{"formula": "inverse Heusler Fe2CoGa", "xc": "r²SCAN", "compression modulus [GPa]": 172}
{"formula": "Ce2Y2O7", "sg": "Fd-3m", "xc": "r²SCAN", "compression modulus [GPa]": 146}
{"formula": "Ba2ZnTeO6", "sg": "C2/m", "xc": "r²SCAN", "compression modulus [GPa]": 116, "expt.": "Ba2ZnTeO6 (12-layer polytype, R-3m): bulk modulus = 108 GPa (powder, synchrotron X-ray diffraction in a diamond anvil cell with neon)"}
{"formula": "Cu5Au4Al", "sg": "P-1", "xc": "r²SCAN", "compression modulus [GPa]": 154}
{"formula": "Cd3In2Te6", "sg": "R3", "xc": "r²SCAN+rVV10", "compression modulus [GPa]": 29}
{"formula": "ordered VW2.5Mo2.5", "sg": "C2/m", "xc": "r²SCAN", "compression modulus [GPa]": 281}
{"formula": "LaYO2", "sg": "R-3m", "xc": "r²SCAN", "compression modulus [GPa]": 99}
{"formula": "CaNiGe3", "sg": "I4mm", "xc": "r²SCAN", "compression modulus [GPa]": 88}